Relaxed structures from a DFT study of interstitial Si in Bi2Te3 (R-3m)

They can include metastable forms and reference structures, such as a clean host or a free molecule. Learned potentials proposed many of the starting structures, and made any amorphous part.

A periodic cell (Bi20SiTe30, charge -2), relaxed in HSE06:
51
Lattice="-10.9873 3.8061 0 -2.1975 6.3435 -10.4599 -2.1975 -8.8809 -10.4599" pbc="T T T"
Bi -13.19 -0.014 -18.869
Bi -8.798 0.03 -18.862
Te -6.657 -1.341 -17.151
Te -10.95 -1.256 -17.137
Te -13.291 2.511 -17.144
Te -13.127 -2.437 -14.279
Te -11.001 1.358 -14.251
Te -8.821 -2.446 -14.186
Te -4.427 -2.437 -14.241
Te -13.249 5.152 -14.23
Te -8.782 5.168 -14.182
Te -6.644 1.387 -14.115
Bi -11.024 -3.752 -12.493
Bi -6.618 -3.734 -12.499
Bi -13.233 0.046 -12.532
Bi -4.419 0.069 -12.476
Bi -11.07 3.828 -12.518
Bi -8.846 0.067 -12.428
Bi -6.69 3.855 -12.356
Bi -13.241 7.651 -12.367
Te -4.421 -4.956 -10.474
Te -2.202 6.222 -10.471
Te -6.465 6.545 -10.467
Te -8.809 -5.008 -10.432
Te -11.088 -1.203 -10.4
Te -6.682 -1.212 -10.448
Te -2.235 -1.236 -10.428
Te -4.455 2.513 -10.375
Te -10.86 6.332 -10.356
Te -9.021 2.454 -10.283
Bi -2.271 -6.511 -8.548
Bi -4.471 -2.635 -8.441
Bi -8.867 -2.507 -8.361
Bi -2.195 1.282 -8.405
Bi -8.694 5.16 -8.446
Bi -11.019 1.314 -8.29
Bi -6.612 1.261 -8.257
Bi -4.427 5.027 -8.322
Te -2.517 -4.246 -6.82
Te -10.811 4 -6.77
Te -4.385 -0.043 -6.681
Te -6.697 -3.764 -6.648
Te -8.874 -0.031 -6.582
Te -6.602 3.786 -6.562
Te -2.197 3.783 -6.635
Te -1.884 -1.756 -5.209
Te -4.389 2.621 -3.774
Te -8.81 2.625 -3.715
Si -2.261 -1.24 -2.884
Bi -6.606 1.325 -2.022
Bi -2.234 1.347 -2.043

A periodic cell (Bi20SiTe30, charge +1, net moment 1 μB), relaxed in HSE06:
51
Lattice="-10.9873 3.8061 0 -2.1975 6.3435 -10.4599 -2.1975 -8.8809 -10.4599" pbc="T T T"
Te -4.398 -2.538 -20.903
Bi -13.172 -0.025 -18.881
Bi -8.825 -0.036 -18.87
Te -13.218 2.509 -17.161
Te -11 -1.321 -17.14
Te -6.633 -1.309 -17.126
Te -8.796 -2.493 -14.264
Te -4.383 -2.463 -14.282
Te -10.983 1.312 -14.295
Te -13.156 5.126 -14.259
Te -13.166 -2.481 -14.248
Te -6.61 1.326 -14.159
Bi -6.589 -3.781 -12.586
Bi -13.202 0.039 -12.559
Bi -10.958 3.796 -12.6
Bi -10.996 -3.78 -12.504
Bi -8.877 -0.008 -12.517
Bi -4.362 0.028 -12.507
Bi -13.125 7.602 -12.498
Bi -6.564 3.862 -12.226
Te -8.781 -5.071 -10.482
Te -4.401 -5.098 -10.515
Te -11.028 -1.277 -10.467
Te -6.625 -1.248 -10.502
Te -13.131 2.57 -10.495
Te -10.941 6.354 -10.459
Te -8.838 2.505 -10.429
Te -4.356 2.519 -10.422
Te -6.579 6.368 -10.413
Bi -4.416 -2.591 -8.703
Bi -2.231 -6.462 -8.451
Bi -8.845 -2.527 -8.43
Bi -6.618 1.241 -8.417
Bi -2.107 1.276 -8.409
Bi -8.766 5.04 -8.367
Bi -11.009 1.286 -8.325
Bi -4.393 5.05 -8.34
Te -4.37 -0.057 -6.765
Te -2.308 -3.871 -6.708
Te -6.506 -3.795 -6.746
Te -8.813 -0.049 -6.667
Te -2.187 3.764 -6.662
Te -6.597 3.734 -6.645
Te -10.985 3.767 -6.629
Si -4.381 -2.543 -5.237
Te -6.476 -1.204 -3.756
Te -8.752 2.568 -3.766
Te -4.348 2.579 -3.8
Te -2.278 -1.279 -3.724
Bi -2.155 1.309 -2.056
Bi -6.555 1.383 -2.018

A periodic cell (Bi20SiTe30, net moment 2 μB), relaxed in HSE06 with forces of up to 0.11 eV/Å left:
51
Lattice="-10.9873 3.8061 0 -2.1975 6.3435 -10.4599 -2.1975 -8.8809 -10.4599" pbc="T T T"
Bi -8.831 -0.077 -18.929
Bi -13.179 -0.019 -18.932
Te -11.011 -1.334 -17.21
Te -6.616 -1.334 -17.207
Te -13.192 2.473 -17.185
Te -13.168 -2.485 -14.3
Te -8.763 -2.51 -14.287
Te -4.373 -2.516 -14.299
Te -10.97 1.272 -14.312
Te -13.176 5.071 -14.327
Te -6.594 1.32 -14.249
Bi -11.006 3.777 -12.652
Bi -10.991 -3.797 -12.582
Bi -6.579 -3.788 -12.561
Bi -13.187 0.013 -12.572
Bi -8.8 -0.005 -12.568
Bi -4.396 0.01 -12.596
Bi -13.167 7.612 -12.559
Bi -6.579 3.83 -12.392
Te -8.791 -5.075 -10.519
Te -4.381 -5.135 -10.541
Te -10.993 -1.291 -10.509
Te -6.607 -1.242 -10.491
Te -8.826 2.516 -10.502
Te -4.382 2.51 -10.509
Te -13.159 2.556 -10.532
Te -6.601 6.347 -10.518
Te -10.983 6.356 -10.541
Bi -4.411 -2.692 -8.637
Bi -2.166 -6.493 -8.491
Bi -8.802 -2.594 -8.493
Bi -6.653 1.255 -8.461
Bi -2.136 1.267 -8.463
Bi -8.799 5.029 -8.458
Bi -4.407 5.047 -8.456
Bi -11.014 1.224 -8.412
Te -6.547 -3.872 -6.802
Te -2.269 -3.942 -6.802
Te -2.193 3.787 -6.753
Te -8.826 -0.056 -6.723
Te -11.001 3.761 -6.713
Te -6.635 3.78 -6.733
Te -4.408 0.381 -6.554
Si -4.36 -2.132 -5.575
Te -6.478 -1.208 -3.865
Te -2.279 -1.248 -3.829
Te -8.775 2.571 -3.846
Te -4.364 2.649 -3.824
Bi -2.175 1.335 -2.1
Bi -6.584 1.351 -2.126
Te -10.99 3.76 -0.094

A periodic cell (Bi20SiTe30), relaxed in HSE06 with forces of up to 0.15 eV/Å left:
51
Lattice="-10.9873 3.8061 0 -2.1975 6.3435 -10.4599 -2.1975 -8.8809 -10.4599" pbc="T T T"
Bi -8.836 -0.12 -18.959
Bi -13.17 -0.033 -18.953
Te -11.021 -1.343 -17.208
Te -6.62 -1.346 -17.219
Te -8.84 2.362 -17.232
Te -13.199 2.466 -17.226
Te -13.143 -2.476 -14.311
Te -8.747 -2.504 -14.287
Te -4.361 -2.51 -14.282
Te -10.962 1.273 -14.277
Te -6.574 1.288 -14.288
Te -13.162 5.075 -14.293
Bi -10.976 -3.795 -12.59
Bi -13.179 0.013 -12.566
Bi -8.756 -0.008 -12.568
Bi -4.413 0.007 -12.565
Bi -13.18 7.594 -12.617
Bi -6.564 -3.767 -12.511
Bi -11.041 3.751 -12.546
Bi -6.558 3.839 -12.49
Te -4.397 -5.174 -10.567
Te -11.015 6.357 -10.562
Te -8.779 -5.088 -10.54
Te -10.984 -1.309 -10.508
Te -6.576 -1.247 -10.459
Te -13.182 2.537 -10.491
Te -8.82 2.507 -10.493
Te -4.385 2.514 -10.526
Te -6.593 6.302 -10.545
Bi -2.181 -6.462 -8.519
Bi -4.461 -2.749 -8.451
Bi -8.806 -2.57 -8.481
Bi -6.624 1.251 -8.488
Bi -8.812 5.018 -8.484
Bi -4.397 5.048 -8.482
Bi -11.019 1.203 -8.448
Bi -2.155 1.278 -8.434
Te -6.649 3.778 -6.773
Te -2.175 3.807 -6.754
Te -2.193 -4.019 -6.749
Te -8.811 -0.073 -6.736
Te -11.016 3.72 -6.72
Te -4.43 0.632 -6.44
Si -4.376 -1.908 -5.786
Te -2.29 -1.247 -3.884
Te -8.77 2.563 -3.86
Te -6.537 -1.229 -3.84
Te -4.347 2.69 -3.767
Bi -6.579 1.319 -2.131
Bi -2.14 1.389 -2.06
Te -10.968 3.757 -0.082

A periodic cell (Bi20SiTe30, charge +4), relaxed in DD-RSH-CAM:
51
Lattice="-10.9873 3.8061 0 -2.1975 6.3435 -10.4599 -2.1975 -8.8809 -10.4599" pbc="T T T"
Te -15.371 1.26 -20.891
Bi -13.122 -0.034 -18.832
Bi -8.761 0.021 -18.811
Te -10.953 -1.293 -17.074
Te -6.591 -1.326 -17.09
Te -13.228 2.458 -17.127
Te -8.775 -2.507 -14.335
Te -4.374 -2.467 -14.286
Te -13.116 -2.446 -14.284
Te -10.978 1.319 -14.337
Te -6.63 1.287 -14.263
Te -13.176 5.104 -14.32
Te -8.782 5.12 -14.259
Bi -10.941 -3.821 -12.559
Bi -6.605 -3.75 -12.559
Bi -8.863 -0.038 -12.62
Bi -13.174 0.089 -12.558
Bi -11.062 3.811 -12.637
Bi -4.428 -0.007 -12.515
Bi -6.813 3.688 -12.492
Bi -12.977 7.446 -12.471
Te -8.773 -5.086 -10.468
Te -4.4 -5.023 -10.455
Te -11.008 -1.298 -10.451
Te -6.618 -1.259 -10.457
Te -2.214 -1.262 -10.492
Te -4.385 2.568 -10.458
Te -10.926 6.311 -10.464
Te -8.889 2.518 -10.384
Te -6.536 6.353 -10.42
Bi -6.781 1.354 -8.592
Bi -2.198 1.368 -8.559
Bi -2.201 -6.631 -8.549
Bi -4.527 -2.519 -8.523
Bi -11.053 1.1 -8.511
Bi -8.537 5.242 -8.48
Bi -8.824 -2.581 -8.38
Bi -4.359 5.031 -8.328
Te -6.62 -3.818 -6.651
Te -8.83 -0.033 -6.723
Te -11.091 3.708 -6.685
Te -2.174 3.74 -6.655
Te -6.614 3.759 -6.686
Te -4.324 -0.066 -6.643
Te -2.299 -3.706 -6.53
Si -2.204 -1.267 -5.901
Te -8.736 2.552 -3.791
Te -4.332 2.638 -3.828
Te -2.201 -1.26 -3.391
Bi -6.502 1.333 -2.067
Bi -2.12 1.577 -2.038

A periodic cell (Bi20SiTe30, charge +3, net moment 1 μB), relaxed in DD-RSH-CAM:
51
Lattice="-10.9873 3.8061 0 -2.1975 6.3435 -10.4599 -2.1975 -8.8809 -10.4599" pbc="T T T"
Te -15.372 1.279 -20.891
Bi -13.138 -0.025 -18.844
Bi -8.769 0.016 -18.814
Te -10.97 -1.31 -17.085
Te -6.598 -1.327 -17.087
Te -13.22 2.468 -17.116
Te -13.134 -2.455 -14.279
Te -8.778 -2.501 -14.321
Te -4.376 -2.467 -14.298
Te -10.984 1.314 -14.341
Te -6.627 1.299 -14.278
Te -13.172 5.128 -14.306
Bi -10.95 -3.816 -12.554
Bi -6.604 -3.751 -12.56
Bi -8.852 -0.023 -12.594
Bi -13.175 0.079 -12.566
Bi -11.041 3.803 -12.629
Bi -4.423 0.006 -12.531
Bi -6.79 3.703 -12.497
Bi -12.98 7.481 -12.436
Te -8.773 -5.084 -10.475
Te -4.405 -5.027 -10.451
Te -11.016 -1.301 -10.479
Te -2.221 -1.263 -10.499
Te -6.628 -1.245 -10.476
Te -4.394 2.565 -10.465
Te -8.864 2.516 -10.421
Te -10.915 6.309 -10.449
Te -6.56 6.363 -10.409
Bi -2.203 -6.563 -8.474
Bi -4.51 -2.524 -8.515
Bi -11.033 1.112 -8.518
Bi -6.73 1.335 -8.529
Bi -2.201 1.346 -8.546
Bi -8.822 -2.574 -8.395
Bi -4.36 5.04 -8.351
Bi -8.568 5.189 -8.45
Te -6.627 -3.812 -6.653
Te -8.836 -0.037 -6.716
Te -4.375 -0.045 -6.684
Te -11.071 3.703 -6.697
Te -2.181 3.742 -6.665
Te -6.596 3.763 -6.662
Te -2.29 -3.782 -6.638
Si -2.221 -1.301 -5.904
Te -6.594 -1.224 -3.82
Te -8.73 2.547 -3.799
Te -4.327 2.619 -3.815
Te -2.166 -1.231 -3.381
Bi -6.512 1.321 -2.077
Bi -2.119 1.555 -1.984

A periodic cell (Bi20SiTe30, charge +2), relaxed in DD-RSH-CAM:
51
Lattice="-10.9873 3.8061 0 -2.1975 6.3435 -10.4599 -2.1975 -8.8809 -10.4599" pbc="T T T"
Bi -8.769 0.002 -18.794
Bi -13.138 -0.039 -18.735
Te -13.187 2.417 -17.052
Te -8.811 2.502 -17.057
Te -10.981 -1.314 -17.028
Te -6.583 -1.307 -17.049
Te -13.205 4.631 -14.407
Te -4.397 -2.573 -14.214
Te -13.123 -2.484 -14.224
Te -8.686 -2.431 -14.179
Te -10.952 1.269 -14.232
Te -6.585 1.322 -14.223
Te -8.819 5.141 -14.21
Bi -10.878 -3.675 -12.482
Bi -4.427 -0.077 -12.538
Bi -13.167 0 -12.461
Bi -8.77 0.062 -12.46
Bi -11.019 3.738 -12.515
Bi -6.655 3.856 -12.497
Bi -6.575 -3.797 -12.427
Si -13.155 7.627 -11.523
Te -4.255 2.632 -10.553
Te -13.091 9.989 -10.55
Te -11.126 6.386 -10.528
Te -8.779 -5.075 -10.361
Te -4.357 -5.089 -10.366
Te -6.613 -1.265 -10.368
Te -2.229 -1.268 -10.419
Te -10.99 -1.242 -10.374
Te -8.825 2.579 -10.405
Te -6.567 6.345 -10.395
Bi -8.792 -2.595 -8.354
Bi -4.442 -2.547 -8.384
Bi -11.022 1.275 -8.429
Bi -6.659 1.236 -8.347
Bi -2.24 1.226 -8.294
Bi -8.721 5.069 -8.298
Bi -4.344 5.107 -8.333
Bi -2.169 -6.303 -8.243
Te -8.828 0 -6.656
Te -4.504 -0.027 -6.662
Te -6.543 3.837 -6.683
Te -2.222 -3.85 -6.591
Te -11.021 3.776 -6.628
Te -2.219 3.751 -6.581
Te -2.546 -0.991 -3.884
Bi -10.929 1.303 -3.82
Te -8.341 2.851 -3.823
Te -4.34 2.596 -3.697
Bi -6.516 1.287 -1.981
Bi -2.165 1.337 -2.003

A periodic cell (Bi20SiTe30, charge +1, net moment 1 μB), relaxed in DD-RSH-CAM:
51
Lattice="-10.9873 3.8061 0 -2.1975 6.3435 -10.4599 -2.1975 -8.8809 -10.4599" pbc="T T T"
Te -4.404 -2.554 -20.841
Bi -8.835 -0.033 -18.864
Bi -13.207 -0.03 -18.814
Te -6.626 -1.32 -17.118
Te -13.291 2.505 -17.141
Te -8.832 2.483 -17.104
Te -10.993 -1.331 -17.046
Te -8.798 -3.029 -14.437
Bi -8.778 -0.012 -14.391
Te -11.36 1.548 -14.347
Te -6.182 1.548 -14.288
Te -13.17 -2.494 -14.246
Te -4.435 -2.491 -14.211
Te -8.732 5.095 -14.205
Te -13.128 5.111 -14.145
Bi -11.014 -3.887 -12.541
Bi -6.624 -3.884 -12.509
Bi -13.249 0.029 -12.504
Bi -6.492 3.899 -12.464
Bi -4.339 0.011 -12.444
Bi -10.964 3.839 -12.431
Bi -13.167 7.602 -12.412
Si -8.743 0.023 -11.589
Te -10.86 -1.196 -10.558
Te -6.703 -1.259 -10.501
Te -8.704 2.41 -10.471
Te -8.823 -5.099 -10.419
Te -4.428 -5.065 -10.417
Te -13.163 2.527 -10.395
Te -4.379 2.499 -10.362
Te -10.951 6.304 -10.363
Te -6.585 6.34 -10.381
Bi -2.254 -6.364 -8.374
Bi -4.379 5.005 -8.356
Bi -8.833 -2.584 -8.326
Bi -4.376 -2.551 -8.344
Bi -6.549 1.197 -8.284
Bi -2.17 1.234 -8.313
Bi -10.962 1.27 -8.341
Bi -8.754 5.011 -8.312
Te -2.169 -3.811 -6.689
Te -8.82 -0.08 -6.596
Te -4.381 -0.088 -6.561
Te -10.967 3.732 -6.579
Te -6.582 3.657 -6.604
Te -2.209 3.745 -6.586
Te -4.361 2.52 -3.765
Te -2.099 -1.199 -3.726
Te -8.793 2.476 -3.744
Bi -6.576 1.242 -1.993
Bi -2.165 1.301 -2.008

A periodic cell (Bi20SiTe30), relaxed in DD-RSH-CAM with forces of up to 0.14 eV/Å left:
51
Lattice="-10.9873 3.8061 0 -2.1975 6.3435 -10.4599 -2.1975 -8.8809 -10.4599" pbc="T T T"
Bi -8.833 -0.11 -18.947
Bi -13.167 -0.033 -18.935
Te -11.019 -1.343 -17.178
Te -6.623 -1.341 -17.188
Te -8.813 2.384 -17.211
Te -13.21 2.459 -17.197
Te -13.144 -2.476 -14.354
Te -8.747 -2.496 -14.308
Te -4.366 -2.506 -14.303
Te -10.959 1.282 -14.309
Te -6.573 1.293 -14.299
Te -13.168 5.082 -14.321
Bi -10.984 -3.795 -12.607
Bi -13.181 0.005 -12.576
Bi -8.77 -0.005 -12.575
Bi -4.409 0.002 -12.566
Bi -11.014 3.768 -12.585
Bi -13.186 7.595 -12.628
Bi -6.566 -3.773 -12.521
Bi -6.568 3.823 -12.495
Te -4.394 -5.182 -10.581
Te -11.01 6.349 -10.551
Te -8.786 -5.075 -10.527
Te -10.987 -1.307 -10.509
Te -6.591 -1.244 -10.461
Te -13.182 2.528 -10.493
Te -8.819 2.515 -10.493
Te -4.384 2.512 -10.513
Te -6.59 6.312 -10.533
Bi -2.191 -6.468 -8.52
Bi -4.449 -2.728 -8.517
Bi -8.799 -2.571 -8.452
Bi -6.623 1.257 -8.467
Bi -8.815 5.025 -8.463
Bi -4.399 5.048 -8.465
Bi -11.021 1.209 -8.426
Bi -2.163 1.279 -8.416
Te -2.21 -4.016 -6.734
Te -8.814 -0.069 -6.699
Te -11.013 3.717 -6.683
Te -6.645 3.774 -6.737
Te -2.177 3.8 -6.722
Te -4.435 0.616 -6.405
Si -4.347 -1.963 -5.836
Te -2.288 -1.254 -3.905
Te -6.53 -1.21 -3.857
Te -8.768 2.562 -3.881
Te -4.349 2.686 -3.802
Bi -6.577 1.321 -2.126
Bi -2.144 1.369 -2.094
Te -10.968 3.753 -0.081

A periodic cell (Bi20SiTe30, charge -1, net moment 1 μB), relaxed in DD-RSH-CAM:
51
Lattice="-10.9873 3.8061 0 -2.1975 6.3435 -10.4599 -2.1975 -8.8809 -10.4599" pbc="T T T"
Bi -8.796 -0.075 -18.952
Bi -13.275 -0.05 -18.927
Te -11.051 -1.274 -17.185
Te -6.638 -1.26 -17.169
Te -13.301 2.394 -17.238
Te -13.177 -2.451 -14.309
Te -8.809 -2.458 -14.282
Te -4.449 -2.482 -14.29
Te -11.003 1.345 -14.308
Te -6.621 1.323 -14.292
Te -13.282 5.055 -14.208
Te -8.663 5.1 -14.126
Bi -11.027 -3.775 -12.599
Bi -13.219 0.063 -12.566
Bi -8.83 0.063 -12.569
Bi -13.253 7.601 -12.585
Bi -6.646 -3.722 -12.5
Bi -4.466 -0.015 -12.525
Bi -11 3.807 -12.454
Bi -6.571 3.779 -12.458
Te -8.856 -5.157 -10.59
Te -2.277 -1.256 -10.552
Te -6.614 6.334 -10.56
Te -13.183 -4.989 -10.544
Te -4.424 -5.042 -10.518
Te -11.038 -1.231 -10.502
Te -8.819 2.551 -10.46
Te -4.327 2.604 -10.484
Te -11.012 6.326 -10.521
Te -6.699 -1.238 -10.422
Bi -8.898 -2.734 -8.65
Bi -2.221 -6.323 -8.457
Bi -8.833 5.129 -8.472
Bi -4.358 5.136 -8.466
Bi -4.451 -2.538 -8.439
Bi -2.269 1.228 -8.448
Bi -10.971 1.348 -8.229
Bi -6.652 1.459 -8.2
Te -6.65 -3.979 -6.841
Te -2.257 3.726 -6.722
Te -6.549 3.999 -6.68
Te -2.265 -3.819 -6.641
Te -4.451 -0.033 -6.642
Te -11.065 3.911 -6.641
Si -8.824 1.125 -6.513
Te -8.505 -1.302 -6.129
Te -8.801 2.402 -4.156
Te -2.226 -1.223 -3.844
Te -4.393 2.645 -3.848
Bi -6.573 1.302 -2.129
Bi -2.21 1.308 -2.148

A periodic cell (Bi20SiTe30, charge -2), relaxed in DD-RSH-CAM:
51
Lattice="-10.9873 3.8061 0 -2.1975 6.3435 -10.4599 -2.1975 -8.8809 -10.4599" pbc="T T T"
Bi -13.19 -0.014 -18.856
Bi -8.799 0.034 -18.852
Te -10.952 -1.257 -17.108
Te -6.658 -1.342 -17.12
Te -13.291 2.506 -17.111
Te -13.127 -2.434 -14.312
Te -4.427 -2.432 -14.274
Te -11.002 1.361 -14.285
Te -13.247 5.16 -14.262
Te -8.817 -2.439 -14.211
Te -6.644 1.384 -14.145
Bi -11.023 -3.751 -12.502
Bi -6.617 -3.733 -12.509
Bi -13.233 0.048 -12.543
Bi -4.418 0.068 -12.487
Bi -11.067 3.827 -12.528
Bi -8.85 0.071 -12.437
Bi -6.698 3.849 -12.366
Bi -13.227 7.642 -12.376
Te -4.419 -4.96 -10.477
Te -2.203 6.221 -10.473
Te -6.465 6.545 -10.468
Te -8.81 -5.006 -10.433
Te -11.089 -1.206 -10.4
Te -6.683 -1.21 -10.449
Te -2.236 -1.237 -10.429
Te -4.459 2.515 -10.376
Te -10.858 6.332 -10.354
Te -9.014 2.46 -10.285
Bi -2.27 -6.522 -8.543
Bi -4.479 -2.635 -8.438
Bi -2.194 1.287 -8.399
Bi -8.688 5.163 -8.434
Bi -8.869 -2.507 -8.349
Bi -11.024 1.31 -8.285
Bi -4.427 5.027 -8.311
Bi -6.619 1.263 -8.245
Te -2.518 -4.25 -6.802
Te -4.378 -0.059 -6.663
Te -10.813 3.996 -6.747
Te -6.698 -3.768 -6.614
Te -8.882 -0.034 -6.553
Te -2.197 3.78 -6.602
Te -6.606 3.784 -6.531
Te -1.885 -1.758 -5.204
Te -6.588 -1.172 -3.757
Te -4.389 2.628 -3.806
Te -8.805 2.63 -3.745
Si -2.26 -1.236 -2.867
Bi -2.23 1.359 -2.05
Bi -6.601 1.324 -2.032

A periodic cell (Bi20SiTe30, charge +1, net moment 1 μB), relaxed in DD-RSH-CAM:
51
Lattice="-10.9873 3.8061 0 -2.1975 6.3435 -10.4599 -2.1975 -8.8809 -10.4599" pbc="T T T"
Bi -13.171 -0.025 -18.869
Bi -8.82 -0.032 -18.857
Te -10.997 -1.331 -17.1
Te -6.633 -1.318 -17.088
Te -13.222 2.502 -17.124
Te -13.168 -2.47 -14.284
Te -8.792 -2.488 -14.299
Te -4.38 -2.454 -14.327
Te -10.981 1.317 -14.327
Te -13.161 5.132 -14.289
Te -6.607 1.326 -14.171
Bi -6.585 -3.778 -12.595
Bi -13.201 0.044 -12.57
Bi -10.955 3.8 -12.609
Bi -10.996 -3.779 -12.516
Bi -8.88 -0.012 -12.523
Bi -4.359 0.021 -12.513
Bi -13.124 7.599 -12.505
Bi -6.563 3.858 -12.234
Te -8.779 -5.062 -10.478
Te -4.401 -5.11 -10.523
Te -11.035 -1.277 -10.465
Te -6.631 -1.247 -10.504
Te -13.127 2.569 -10.491
Te -10.936 6.357 -10.461
Te -8.842 2.508 -10.433
Te -4.35 2.515 -10.421
Te -2.203 6.334 -10.448
Te -6.58 6.379 -10.405
Bi -4.418 -2.589 -8.695
Bi -2.232 -6.465 -8.444
Bi -8.847 -2.523 -8.422
Bi -6.623 1.248 -8.413
Bi -2.105 1.279 -8.403
Bi -8.767 5.038 -8.357
Bi -11.011 1.283 -8.315
Bi -4.395 5.045 -8.332
Te -4.376 -0.059 -6.751
Te -2.309 -3.892 -6.685
Te -6.517 -3.797 -6.718
Te -8.807 -0.054 -6.635
Te -6.599 3.727 -6.602
Te -10.984 3.763 -6.599
Te -2.187 3.756 -6.626
Si -4.381 -2.545 -5.236
Te -2.268 -1.279 -3.751
Te -6.472 -1.182 -3.779
Te -8.747 2.572 -3.8
Te -4.351 2.589 -3.841
Bi -2.162 1.304 -2.071
Bi -6.553 1.386 -2.024

A periodic cell (Bi20SiTe30, net moment 2 μB), relaxed in DD-RSH-CAM:
51
Lattice="-10.9873 3.8061 0 -2.1975 6.3435 -10.4599 -2.1975 -8.8809 -10.4599" pbc="T T T"
Bi -8.833 -0.078 -18.918
Bi -13.179 -0.018 -18.919
Te -11.012 -1.341 -17.177
Te -6.616 -1.336 -17.172
Te -13.193 2.472 -17.152
Te -13.178 5.08 -14.358
Te -13.167 -2.483 -14.334
Te -8.759 -2.506 -14.316
Te -4.372 -2.513 -14.333
Te -10.968 1.278 -14.344
Te -6.593 1.327 -14.274
Bi -11.004 3.778 -12.661
Bi -10.991 -3.8 -12.596
Bi -6.576 -3.788 -12.571
Bi -13.187 0.013 -12.584
Bi -8.8 -0.006 -12.578
Bi -4.395 0.008 -12.606
Bi -13.162 7.607 -12.567
Bi -6.578 3.829 -12.397
Te -8.79 -5.074 -10.52
Te -4.381 -5.135 -10.539
Te -10.996 -1.292 -10.511
Te -6.61 -1.243 -10.493
Te -8.83 2.517 -10.504
Te -4.379 2.509 -10.507
Te -13.159 2.555 -10.532
Te -10.977 6.356 -10.537
Te -6.601 6.351 -10.516
Bi -4.412 -2.687 -8.632
Bi -2.168 -6.495 -8.482
Bi -8.805 -2.592 -8.482
Bi -6.655 1.257 -8.456
Bi -2.135 1.269 -8.455
Bi -11.014 1.224 -8.4
Bi -8.8 5.027 -8.447
Bi -4.409 5.047 -8.444
Te -2.269 -3.951 -6.776
Te -6.548 -3.873 -6.777
Te -8.823 -0.061 -6.693
Te -11.004 3.755 -6.68
Te -6.635 3.774 -6.699
Te -2.195 3.784 -6.723
Te -4.412 0.381 -6.534
Si -4.363 -2.134 -5.572
Te -2.27 -1.252 -3.854
Te -6.48 -1.2 -3.886
Te -8.774 2.57 -3.88
Te -4.363 2.653 -3.859
Bi -2.175 1.332 -2.116
Bi -6.583 1.356 -2.134
Te -10.99 3.761 -0.092

A periodic cell (Bi20SiTe30), relaxed in DD-RSH-CAM with forces of up to 0.11 eV/Å left:
51
Lattice="-10.9873 3.8061 0 -2.1975 6.3435 -10.4599 -2.1975 -8.8809 -10.4599" pbc="T T T"
Bi -8.835 -0.118 -18.947
Bi -13.17 -0.034 -18.943
Te -11.021 -1.35 -17.18
Te -6.621 -1.349 -17.188
Te -8.843 2.366 -17.2
Te -13.202 2.462 -17.195
Te -13.144 -2.477 -14.343
Te -8.744 -2.5 -14.318
Te -4.359 -2.504 -14.313
Te -10.963 1.278 -14.308
Te -6.573 1.301 -14.311
Te -13.161 5.082 -14.324
Bi -10.974 -3.795 -12.603
Bi -13.179 0.012 -12.576
Bi -8.761 -0.005 -12.581
Bi -4.409 0.008 -12.576
Bi -11.033 3.756 -12.56
Bi -13.174 7.594 -12.627
Bi -6.56 -3.764 -12.523
Bi -6.557 3.837 -12.49
Te -4.397 -5.168 -10.563
Te -11.011 6.355 -10.558
Te -8.779 -5.085 -10.54
Te -10.985 -1.307 -10.511
Te -6.581 -1.249 -10.464
Te -13.186 2.531 -10.495
Te -8.826 2.508 -10.497
Te -4.382 2.513 -10.523
Te -6.591 6.309 -10.536
Bi -2.184 -6.464 -8.513
Bi -4.47 -2.742 -8.459
Bi -8.81 -2.571 -8.465
Bi -6.625 1.249 -8.487
Bi -8.814 5.014 -8.47
Bi -4.396 5.045 -8.47
Bi -11.025 1.201 -8.437
Bi -2.155 1.274 -8.427
Te -2.199 -4.02 -6.724
Te -8.814 -0.075 -6.71
Te -11.018 3.714 -6.69
Te -6.648 3.77 -6.745
Te -2.174 3.798 -6.726
Te -4.438 0.626 -6.427
Si -4.374 -1.924 -5.784
Te -6.533 -1.224 -3.859
Te -2.284 -1.239 -3.9
Te -8.764 2.563 -3.888
Te -4.341 2.691 -3.794
Bi -6.576 1.323 -2.131
Bi -2.138 1.386 -2.071
Te -10.966 3.759 -0.08

A periodic cell (Bi20SiTe30, charge +3, atomic moments summing to 0.6 μB), relaxed in r2SCAN+rVV10 with forces of up to 0.11 eV/Å left:
51
Lattice="-10.9873 3.8061 0 -2.1975 6.3435 -10.4599 -2.1975 -8.8809 -10.4599" pbc="T T T"
Bi -13.197 -0.07 -18.819
Bi -8.778 -0.05 -18.83
Te -11.002 -1.327 -17.087
Te -6.607 -1.298 -17.063
Te -13.237 2.471 -17.095
Te -8.857 2.464 -17.103
Te -13.153 -2.477 -14.258
Te -8.784 -2.491 -14.29
Te -4.412 -2.503 -14.289
Te -11.009 1.323 -14.258
Te -6.59 1.317 -14.259
Te -8.809 5.113 -14.232
Te -13.109 5.173 -14.223
Bi -6.613 -3.825 -12.556
Bi -8.825 0.033 -12.565
Bi -4.61 -0.111 -12.467
Bi -13.232 0.025 -12.525
Bi -10.979 -3.594 -12.436
Bi -10.989 3.722 -12.37
Bi -6.458 3.747 -12.388
Bi -13.147 7.768 -12.394
Te -8.78 -5.125 -10.469
Te -11.001 -1.276 -10.485
Te -6.629 -1.289 -10.51
Te -2.275 -1.235 -10.47
Te -8.789 2.513 -10.455
Te -4.32 2.556 -10.498
Te -4.414 -5.066 -10.445
Te -13.155 -5.038 -10.441
Te -10.962 6.336 -10.423
Te -6.55 6.318 -10.439
Bi -8.869 -2.824 -8.485
Bi -11.191 1.401 -8.489
Bi -2.238 -6.331 -8.374
Bi -4.473 -2.59 -8.391
Bi -6.394 1.37 -8.433
Bi -8.757 5.072 -8.395
Bi -2.144 1.269 -8.297
Bi -4.331 5.1 -8.335
Te -8.82 -0.042 -7.09
Te -2.253 -3.815 -6.655
Te -4.395 -0.048 -6.637
Te -10.989 3.757 -6.61
Te -6.553 3.778 -6.645
Te -2.2 3.763 -6.582
Si -8.769 0.031 -4.562
Te -2.156 -1.235 -3.755
Te -8.695 2.516 -3.814
Te -4.361 2.542 -3.809
Bi -2.171 1.3 -2.056
Bi -6.467 1.256 -1.932
